DFT results

Within PBEsol, a Nb substitutional on Zn (Nb_{Zn}) in ZnSiO₃ (Ibam) (25% Nb doping) is found to have a lattice constant a of 8.932 Å, a b-axis length of 11.22 Å, a lattice constant c of 5.588 Å, a ⟨dNN⟩ (dopant site, 4-fold coordination) of 2.089 Å and a lattice volume change on a per-atom basis of -0.184 %.

Within r2SCAN+rVV10, a nanosheet of VPtS₄ (C2/m) (N = 2 layers) is found to have a magnetic moment of 0.17 μ_B/atom.

AgCu (R3̄m) was studied in PET-OMat-S (machine-learned potential), where its Voigt–Reuss–Hill shear modulus equals 28.30 GPa, its aggregate Young's modulus Y (VRH) equals 77.97 GPa, its C11 equals 160.4 GPa, its C12 equals 92.45 GPa, its C13 equals 71.91 GPa and its C33 equals 163.4 GPa.

Within PBEsol, a Cu substitutional on Co (Cu_{Co}) in β-CoAl (substituted fraction x = 1/16) is found to have a N(E) within ~0.4 eV of EF of 0.515 states/eV per atom.

A Bi substitutional on Se (Bi_{Se}) (site 3 of 4) in ordered In₀.₁₂₅Ga₀.₈₇₅Se₀.₅S₀.₅ (Pm) (substituted fraction x = 1/8) was studied in MS1, where its calculated largest Eg near the Fermi energy equals 1.033 eV and its calculated energy separation between the highest filled and lowest empty states equals 0.000 eV.

A neutral Br vacancy in Rb2LiVBr6 (P-3m1) (30-atom cell) was studied in r2SCAN (remark: doubtful: the cells may be in different spin or electronic states, so their differences needn't come from the stated change), where its N(E) within ~0.4 eV of EF equals 0.181 states/eV per atom.

Within r2SCAN, neutral Sr on the Mg site (Sr_{Mg}) in SrMg₂Rh₂ (P4/mbm) (30-site supercell) is found to have a N(E) within ~0.4 eV of EF of 0.387 states/eV per atom.

TiSn2S4Te2 (Cm) was studied in rVV10 (remark: doubtful: the cell and its end members may not have kept one structure), where its mixing energy relative to Ti₃S₄Te₂ and Sn₃S₄Te₂ in the C2/m structure equals 19.84 meV per atom.

Within PBEsol, a Ge substitutional on P (Ge_{P}) in In₄N₂PAs (P3m1) (substituted fraction x = 1/4) is found to have a substitution energy of 1.21 eV.

Within PBEsol, the (100) facet of ordered In₀.₈Ga₀.₂As (I4̄m2) (d_slab = 8.5 Å) is found to have a γ_surf of 0.55 J/m2.

Within PBEsol, a Nb substitutional on Zr (Nb_{Zr}) (next to 4 Hf, 4 Zn and 4 Zr) in HfZr₄Zn₃ (P4/mmm) (substituted fraction x = 1/16) (remark: doubtful: it relaxed to a cell whose proportions differ from the given one's by over 8%) is found to have a substitution energy of 0.55 eV.

Within PBEsol, a Sn substitutional on C (Sn_{C}) (next to 1 Si and 3 W) in WSi₂C₃ (P3m1) (16.7% Sn doping) is found to have a N(E) within ~0.4 eV of EF of 0.348 states/eV per atom.

Within HSE06, a Cd substitutional on Ga (Cd_{Ga}) in a sheet of BiSb₂GaSe₆ (substituted fraction x = 1/4) (remark: doubtful) is found to have a net spin magnetisation per cell of 0.500 Bohr magnetons and a maximum local spin moment of 0.060 Bohr magnetons.

Within PET-OMat-S (machine-learned potential), Zr₄CoPt (P4/mcc) is found to have a wavenumber of the lowest-lying optical phonon at the Brillouin zone centre (negative if imaginary) of 85.21 cm-1.

Within PBEsol, an Al substitutional on Si (Al_{Si}) in beta-Si₃N₄ (substituted fraction x = 1/12) (remark: doubtful: the moment doesn't fit the electron count, so bands are partly filled on this k-mesh) is found to have a calculated largest Eg near the Fermi energy of 4.112 eV and a calculated energy separation between the highest filled and lowest empty states of 0.000 eV. Measurements on undoped Si3N4 (amorphous) find a band gap of 5.0 eV (298 K).

Within r2SCAN, the (101̄0) facet of AgMnSe₂ (P3̄m1) (d_slab = 13.0 Å) is found to have a γ_surf of 0.44 J/m2.

Within vdW-DF-C09, the (110) facet of YTaN₂O (Pmc2₁) (d_slab = 9.0 Å) is found to have an ionization potential (IP) of 4.46 eV.

Within HSE06, a neutral Ca interstitial in CaY2Se4 (P2/m) (28-atom cell) is found to have a calculated largest Eg near the Fermi energy of 1.976 eV and a calculated energy separation between the highest filled and lowest empty states of 0.000 eV.

Sc2BiSbTe6 (Pm) was studied in rev-vdW-DF2, where its calculated minimum direct energy gap equals 0.665 eV.

Within LDA, the (110) surface of TiV2Ru (F-43m) (4.2 Å film) is found to have a N(E) within ~0.2 eV of EF of 1.312 states/eV per atom.

The (010) surface of Al2BAs3 (Imm2) (5.7 Å film) was studied in WC, where its ionization potential (IP) equals 4.55 eV.

Within LDA, a film, in (001) orientation, of Ir₂O₂F₃ (thickness ≈ 11 Å, indices referred to the ordered cell) is found to have a WF of 6.45 eV.

Within PBEsol, the (110) facet of SrSnO₃ (Cmcm) (d_slab = 12.2 Å) is found to have an ionization potential (IP) of 4.97 eV. In the lab, SrSnO3 (Pnma) shows an ionisation energy of 7.923 eV (film, 11 nm, in situ UPS).

Ta2Pd (Fmmm) was studied in MACE-MPA-0 (machine-learned potential), where its bulk modulus B0 equals 192 GPa.

Within vdW-DF2, ordered Mg₀.₅Cd₀.₂₅Zn₀.₂₅O (I4̄2m) is found to have a calculated minimum direct energy gap of 1.548 eV.

Within r2SCAN+SOC, a Pb substitutional on Tl (Pb_{Tl}) (site 2 of 2) in AuTlSb (Pna2₁) (substituted fraction x = 1/8) (remark: doubtful: it includes the strain energy of another functional's geometry) is found to have a substitution energy of 0.23 eV.

Within r2SCAN, FePt₄ (I4/m) is found to have a mean atomic volume of 14.8 Å³ per atom.

Within PBEsol, the (110) facet of Gd₂AgZn (P4/mmm) (d_slab = 7.6 Å) is found to have a mean nearest-neighbour distance of 3.028 Å, a film thickness measured between the outermost atomic centers of 5.050 Å and a separation of the closest pair of atoms of 2.982 Å.

Ni2V2O7 (C2/c) was studied in r2SCAN (remark: not the ground state), where its hole effective mass (harmonic mean over directions) equals 3.000 m₀, its Voigt–Reuss–Hill shear modulus equals 35.07 GPa, its aggregate Young's modulus Y (VRH) equals 93.87 GPa, its maximum local spin moment equals 1.636 Bohr magnetons, its νH equals 0.338 and its isotropic aggregate VP equals 6.119 km/s.

Within MACE-MPA-0 (machine-learned potential), a Si substitutional on As (Si_{As}) (site 3 of 5) in ordered In₀.₅Ga₀.₅P₀.₃₇₅As₀.₆₂₅ (Pm) (substituted fraction x = 1/10) is found to have a substitution energy of 1.30 eV.

The (110) facet of FeCoSb₄ (P2/m) (d_slab = 5.6 Å) was studied in PET-OMat-S (machine-learned potential), where its γ_surf equals 0.45 J/m2.

Nb6CN5 (P-6m2) was studied in HSE06, where its N(E) within ~0.4 eV of EF equals 0.223 states/eV per atom.